We ran HSE06 on CrNi$_{5}$ (F$\bar{4}$3m, #216) (remark: not the ground state) and found that its calculated E$_{gap}$ is 0.00 eV. When SrMo$_{2}$Si$_{2}$C (P4/mmm, #123) (+3.6% [100]/[001] shear strain) is calculated with HSE06, the calculated E$_{gap}$ is 0.00 eV. We ran PBEsol on BeZnS$_{2}$ (I$\bar{4}$2d, #122) and found that its calculated E$_{gap}$ is 2.98 eV. We ran PBEsol on Ca$_{3}$GeO (Imma, #74) (remark: doubtful: the gap is so narrow that the bands may be crossed or inverted) and found that its calculated E$_{gap}$ is 0.04 eV. Experiment gives Ca3GeO (Imma) an optical gap of 0.8 eV (from a Tauc plot for a direct gap, at room temperature, by diffuse reflectance, on a pressed powder). When K2BaSrI6 (R3) (-1% biaxial strain in the (0001) plane) is calculated with r²SCAN, the calculated E$_{gap}$ is 4.82 eV. We ran rVV10 on KAu2P2 (I4/mmm) (on the lattice of KRh2P2) and found that its calculated E$_{gap}$ is 0.00 eV. We ran HSE06 on YSc$_{2}$N (R$\bar{3}$m, #166) and found that its calculated E$_{gap}$ is 0.00 eV. We ran PBEsol on AgIn$_{3}$As$_{2}$S$_{2}$ (P$\bar{4}$m2, #115) and found that its calculated E$_{gap}$ is 0.00 eV. We ran HSE06 on Sr3GaPO3 (P63/mmc) and found that its calculated E$_{gap}$ is 1.54 eV. When rutile GeO$_{2}$ (+1.5% [001]/[110] shear strain) is calculated with HSE06, the calculated E$_{gap}$ is 3.82 eV. Measurements on unstrained GeO2 (rutile, P42/mnm) find an optical gap of 5.35 eV (direct-allowed transition). We ran r2SCAN+rVV10 on HfMo$_{2}$N$_{2}$ (Immm, #71) and found that its calculated E$_{gap}$ is 0.00 eV. When HfPt$_{2}$Se$_{6}$ (R$\bar{3}$, #148) is calculated with DD-RSH-CAM, the calculated E$_{gap}$ is 1.33 eV. When CaSc$_{2}$Pt$_{3}$ (P4/mmm, #123) is calculated with HSE12s, the calculated E$_{gap}$ is 0.00 eV. We ran r²SCAN on InN (F$\bar{4}$3m, #216) (7.5 GPa) and found that its calculated E$_{gap}$ is 0.00 eV. As measured, InN (zincblende, F-43m) at ambient pressure has a band gap of 0.61 eV (direct). We ran r²SCAN on PdTe (R3m, #160) and found that its calculated E$_{gap}$ is 0.00 eV. Measurements on PdTe (P63/mmc) find a band gap of 0 eV (a metal, no gap). We ran SOGGA on In$_{5}$P$_{2}$As$_{2}$Sb (I$\bar{4}$m2, #119) and found that its calculated E$_{gap}$ is 0.00 eV.